{"formula": "ScAgGa intermetallic", "sg": "Amm2", "xc": "HSE06", "density of states within about 0.4 eV of the Fermi level [states/eV per atom]": 0.494}
{"formula": "CaCu2Se2", "sg": "P-3m1", "xc": "HSEsol", "calculated smallest direct gap [eV]": 1.861, "hole mass (harmonic mean over directions) [m_e]": 0.313}
{"formula": "In₂LuAlS₆ (indium lutetium aluminum sulfide)", "sg": "R3", "xc": "PBEsol", "static dielectric constant": 19.0}
{"formula": "MoPAs", "sg": "Cmc2₁", "xc": "HSE06", "elastic Debye temperature [K]": 567.5}
{"formula": "ordered In₀.₈Ga₀.₂P₀.₆As₀.₄", "sg": "R3m", "case": "+1.5% axial strain in the [11-20] direction", "xc": "r2SCAN", "energy relative to the unstrained cell [meV/atom]": 1.578, "uniaxial stress, positive in tension [GPa]": 1.301}
{"formula": "TiNbRu₃Al intermetallic", "sg": "Amm2", "xc": "MACE-MPA-0 (machine-learned potential)", "remark": "without LO-TO splitting", "highest zone-center phonon frequency [cm⁻¹]": 311}
{"formula": "AuCuHgSiS₄", "sg": "I-4", "xc": "HISS", "calculated band gap [eV]": 1.75}
{"formula": "KCuS", "sg": "P63/mmc", "xc": "WC", "volume [Å³ per atom]": 21.1}
{"formula": "Ga₃BP₄", "sg": "R3m", "xc": "GFN1-xTB (tight binding)", "lowest optical phonon at the zone centre (negative if imaginary) [cm⁻¹]": 59.76}
{"formula": "CaVO₃ (calcium vanadium oxide)", "sg": "Cmcm", "xc": "PBEsol+U", "net magnetic moment [μB per atom]": 0.20}
{"formula": "GaAlAsBi", "sg": "Pmc2₁", "xc": "PET-OMAD-S (machine-learned potential)", "volume [Å³ per atom]": 27.0}
{"formula": "hexagonal close-packed nickel", "xc": "r2SCAN", "density of states within about 0.2 eV of the Fermi level [states/eV per atom]": 1.495, "mean Fermi velocity [10⁵ m/s]": 2.614, "spin polarisation near the Fermi level [%]": -80.26, "largest spin moment on one atom [μB]": 0.729, "observed": "Ni (Fm-3m): ordered moment 0.62 μB (for Ni, neutron scattering)"}
{"formula": "Fe₂Pd intermetallic", "sg": "Cmmm", "xc": "r2SCAN", "remark": "doubtful: it relaxed to a cell whose proportions differ from the given one's by over 8%", "formation energy [eV per atom]": -0.03}
{"formula": "Li₂SiTeO₆", "sg": "R3", "xc": "HSE06", "remark": "doubtful: it includes the strain energy of another functional's geometry", "formation energy [eV per atom]": -1.93}
{"formula": "KCaI₂Br", "sg": "Cmcm", "xc": "HSE06", "formation energy [eV per atom]": -1.93}
{"formula": "B20 PtAl", "sg": "P2₁3", "xc": "r2SCAN", "density of states within about 0.2 eV of the Fermi level [states/eV per atom]": 0.192}
{"formula": "GeSnS4", "sg": "I-4", "xc": "PBEsol", "bulk modulus [GPa]": 17}
{"formula": "chalcopyrite cadmium tin diphosphide", "sg": "I-42d", "xc": "HSE06", "calculated band gap [eV]": 1.18, "observed": "band gap 1.14 eV"}
{"formula": "Sc₃HfZr₂Ni₆ intermetallic", "sg": "C2/m", "case": "+2% biaxial strain parallel to (001)", "xc": "vdW-DF3-opt1", "calculated band gap [eV]": 0.00}
{"formula": "ordered Cd₀.₂₅Hg₀.₇₅Te", "sg": "R3m", "case": "P = 0.5 GPa", "xc": "HISS", "volume [Å³ per atom]": 34.2}
{"formula": "Ni2P", "sg": "P-62m", "xc": "PBEsol", "density of states within about 0.2 eV of the Fermi level [states/eV per atom]": 0.604}
{"formula": "GaB₄N₃P₂", "sg": "Cm", "xc": "r2SCAN", "density of states within about 0.2 eV of the Fermi level [states/eV per atom]": 0.108}
{"formula": "CaPdAgZn intermetallic", "sg": "R3m", "xc": "PBEsol", "remark": "without LO-TO splitting", "highest zone-center phonon frequency [cm⁻¹]": 207}
{"formula": "Lu₂AsTe", "sg": "R-3m", "xc": "r2SCAN", "density of states within about 0.2 eV of the Fermi level [states/eV per atom]": 0.342, "mean Fermi velocity [10⁵ m/s]": 6.575}